Experiment gives undoped Bi3SbO7 (P-1) a band gap of 2.71 eV (powder, UV-vis diffuse reflectance). HSE12s gives Cd substituting for Bi (6-fold site) in Bi3SbO7 (space group P-1) (1 in 12) a calculated max. energy gap near E_F of 2.571 eV, a calculated E_LUMO − E_HOMO of 1.054 eV, a total spin magnetic moment of the cell of 1 μB and a highest spin magnetic moment among all atomic sites of 0.203 μB. DFT-r2SCAN predicts that Hf3BSe3 (space group No. 11) has a N(E) within ~0.4 eV of E_F of 0.225 states/eV per atom. HISS predicts that Cd5SSe2Te2 (space group Cm) has an electron effective mass of 0.13 m₀. DFT-HSE06 predicts that a Pd3NiZn2(010) slab (space group No. 65) (6.3 Å thick) has a N(E) within ~0.2 eV of E_F of 0.240 states/eV per atom, a degree of spin polarisation around E_F of 2.38 % and a highest spin magnetic moment among all atomic sites of 1.051 μB. DFT-r2SCAN predicts that a RbNbS3(010) slab (space group No. 36) (12.1 Å thick) (remark: doubtful: it includes the strain energy of another functional's geometry) has a surface formation energy of 0.14 J/m^2. MEAM (force field) gives a Co2Pt(110) slab (space group No. 139) (3.7 Å thick) a surface formation energy of 2.23 J/m^2. r²SCAN+rVV10 predicts that CoTeBr (space group No. 160) has a calculated electronic band gap of 0.95 eV. DFT-HSE06 gives CuCd2GaS4 (space group Cm) a calculated max. energy gap near E_F of 1.148 eV and a calculated E_LUMO − E_HOMO of 1.148 eV. DFT-r2SCAN gives an orthorhombic lanthanum disulfide(100) slab (8.0 Å thick) a VBM depth below vacuum of 6.10 eV. DFT-r2SCAN gives palladium monotelluride (space group No. 160) a N(E) within ~0.2 eV of E_F of 0.427 states/eV per atom. DFT-r2SCAN predicts that a (001) slab of CrAl12 (thickness of about 8 Å, with substitution of the outermost Al by Ga) (remark: doubtful) has a work function φ of 4.25 eV. optB86b-vdW predicts that Hf substituting for Ti (site 2 of 2) in TiSiC2 (space group No. 160) (sublattice concentration 1/8) (remark: doubtful: it includes the strain energy of another functional's geometry) has a ΔE_sub of 0.10 eV.